DFT results

Calculations on hexagonal Mn5Si3 in P63/mcm with r²SCAN yield a volume of 12.7 Å³/atom. Experimentally, Mn5Si3 (P63/mcm) has a volume of 12.44 Å³/atom (diffraction).
With vdW-DF-cx, we obtain for zinc oxide a volume of 11.9 Å³/atom. As measured, it has a volume of 11.80 Å³/atom (diffraction).
Calculations on Ga3 Ge2 Nd3 O10 S3 in #190 with HSE06 yield a volume of 15.4 Å³/atom.
Calculations on Rh2 Sn1 V1 in #139 with optB88-vdW yield a volume of 15.4 Å³/atom. As measured, it has a volume of 15.04 Å³/atom (diffraction).
Calculations on dicobalt boride in #140 with BLYP yield a volume of 9.1 Å³/atom. As measured, it has a volume of 8.85 Å³/atom (diffraction).
With r²SCAN, we obtain for uranium diarsenide in #129 a volume of 21.8 Å³/atom. In experiments on it, the volume is 21.15 Å³/atom (diffraction).
With LDA, we obtain for spinel CuRh₂S₄ in #227 a volume of 16.0 Å³/atom. In experiments on it, the volume is 16.76 Å³/atom (diffraction).
Calculations on EuZn2P2 in P-3m1 with r²SCAN+D3 yield a volume of 19.3 Å³/atom.
With rev-vdW-DF2, we obtain for lithium tetraborate in #110 a volume of 9.0 Å³/atom. When it is measured, the volume is 8.85 Å³/atom (diffraction).
Calculations on Fe1 Ge1 H6 O6 in #1 with HSEsol yield a volume of 7.3 Å³/atom.
With r²SCAN+D4, we obtain for ytterbium hexaboride in #221 a volume of 9.8 Å³/atom.
Calculations on layered perovskite neodymium dititanate with HSEsol yield a volume of 12.0 Å³/atom. Measurements on Nd2Ti2O7 (P21) find a volume of 12.26 Å³/atom (293 K, diffraction).
With r²SCAN, at 300 K with vibrations, we obtain for B1 lithium chloride a volume of 17.5 Å³/atom. Experiment gives it a volume of 17.00 Å³/atom (diffraction).
Calculations on bütschliite K₂Ca(CO₃)₂ with r²SCAN yield a volume of 13.7 Å³/atom. Measurements on it find a volume of 13.76 Å³/atom (diffraction).
With BLYP, we obtain for In2 S5 Zn2 in #160 a volume of 24.5 Å³/atom. When it is measured, the volume is 22.00 Å³/atom (diffraction).
With r²SCAN-L, we obtain for Cs2AgF4 in Cmce a volume of 21.4 Å³/atom. As measured, Cs2AgF4 (I4/mmm) has a volume of 21.27 Å³/atom (diffraction).
Calculations on Ba2YCu3O7 in Pmmm with r²SCAN0 yield a volume of 13.2 Å³/atom. When it is measured, the volume is 13.24 Å³/atom (diffraction).
With PBE+D3, we obtain for SrIn2O4 in Pnma a volume of 13.5 Å³/atom. In experiments on it, the volume is 13.10 Å³/atom (diffraction).
Calculations on monoclinic B2S3 in P21/c with SCAN yield a volume of 20.8 Å³/atom. Measurements on it find a volume of 20.04 Å³/atom (diffraction).
With revPBE, we obtain for alpha-ZrCr₂ a volume of 15.4 Å³/atom. Measurements on ZrCr2 (Fd-3m) find a volume of 15.65 Å³/atom (diffraction).
Calculations on zinc aluminate spinel with vdW-DF3-opt2 yield a volume of 9.6 Å³/atom. Measurements on it find a volume of 9.46 Å³/atom (diffraction).
Calculations on Fe1 La4 Sb2 Se10 in #57 with LDA yield a volume of 23.5 Å³/atom. Experiment gives it a volume of 25.19 Å³/atom (293 K, diffraction).
Calculations on CeTe3 in Cmcm with PBE+D3 yield a volume of 29.9 Å³/atom. In experiments on CeTe3 (Ama2), the volume is 31.13 Å³/atom (diffraction).
With PBEsol, we obtain for Cl2 Nb1 S2 in #12 a volume of 22.9 Å³/atom. When it is measured, the volume is 21.75 Å³/atom (diffraction).
With HSEsol, we obtain for lacunar spinel AlV₄S₈ in #216 a volume of 17.6 Å³/atom.
With r²SCAN+D3, we obtain for Li2CdGeS4 in Pmn21 a volume of 20.8 Å³/atom. Experimentally, it has a volume of 21.10 Å³/atom (296 K, diffraction).
With PBEsol, we obtain for strontium hexaboride in #221 a volume of 10.4 Å³/atom.
With r²SCAN+rVV10, we obtain for FeAl2O4 in Fd-3m a volume of 9.6 Å³/atom. In the lab, FeAl2O4 (Fd-3m) shows a volume of 9.69 Å³/atom (diffraction).
Calculations on europium(II,III) sulfide in #220 with r²SCANh yield a volume of 22.6 Å³/atom. Experiment gives Eu3S4 (I-43d) a volume of 20.52 Å³/atom (diffraction).
Calculations on lithium perchlorate in #62 with revPBE yield a volume of 14.0 Å³/atom. In experiments on it, the volume is 12.05 Å³/atom (diffraction).
With B3LYP, we obtain for Ga1 Y1 in #63 a volume of 24.7 Å³/atom. In experiments on it, the volume is 23.79 Å³/atom (diffraction).
With PBEsol, we obtain for monoclinic TlGaSe2 in C2/c a volume of 27.6 Å³/atom. Experimentally, it has a volume of 28.00 Å³/atom (diffraction).